r²SCAN gives ScLu₂LaBa₃O₉ [I4mm, #107] an E_f of -3.41 eV/atom.
GGA-PBEsol gives Zr₂ScN₃ [P3̄m1, #164] an E_f of -2.01 eV/atom.
r²SCAN predicts that La2SnO [P4/nmm] has an E_f of -2.08 eV/atom.
r2SCANh predicts that TiCaO₃ [Pbcm, #57] has an E_f of -3.47 eV/atom. Experiment gives TiCaO3 (Pnma) a formation enthalpy of -1661 kJ/mol, or -3.442 eV/atom (298 K, Kubaschewski's thermochemical tables).
r²SCAN gives Al₄Ag₆BaGe₂O₁₂ [C2/m, #12] an E_f of -2.06 eV/atom.
r2SCAN+U gives CuMgF4 [Cmmm] an E_f of -2.83 eV/atom.
r²SCAN predicts that Zn₂GeO₄ [R3̄, #148] has an E_f of -1.75 eV/atom.
HSE06+D3 predicts that Sn₂Sb₂Se₅ [P3̄m1, #164] has an E_f of -0.35 eV/atom. Experimentally, Sn2Sb2Se5 (phase not stated) has a formation enthalpy of -338.6 kJ/mol (298 K, EMF).
r²SCAN gives AlSc₃N [Pm3̄m, #221] an E_f of -1.20 eV/atom.
r²SCAN predicts that TiUPa [C2/m, #12] has an E_f of -0.04 eV/atom.
r²SCAN gives CsFr₂H₃ [P3̄m1, #164] an E_f of -0.19 eV/atom.
r2SCAN+rVV10 gives Cs2Au3 [Immm] an E_f of -0.32 eV/atom.